Within PBEsol, CoPd [P-6m2] is found to have a density of states within about 0.2 eV of the Fermi level of 1.026 states/eV per atom, a mean Fermi velocity of 3.325 10⁵ m/s, a spin polarisation near the Fermi level of -73.88 % and a largest spin moment on one atom of 1.922 μB. Experiment gives CoPd (alloy, Fm-3m) an ordered moment of 2 μB (for Co, neutron diffuse scattering). the (10-10) AlZr2N MAX phase surface (14.0 Å film) was studied in LDA, where its density of states within about 0.2 eV of the Fermi level equals 0.611 states/eV per atom. the (100) FeLaSi surface [P4/nmm] (8.1 Å film) was studied in r2SCAN (remark: doubtful), where its density of states within about 0.2 eV of the Fermi level equals 0.970 states/eV per atom. the (010) NiCoAs2 surface [Pnnm] (12.5 Å film) was studied in PBEsol, where its density of states within about 0.2 eV of the Fermi level equals 0.581 states/eV per atom.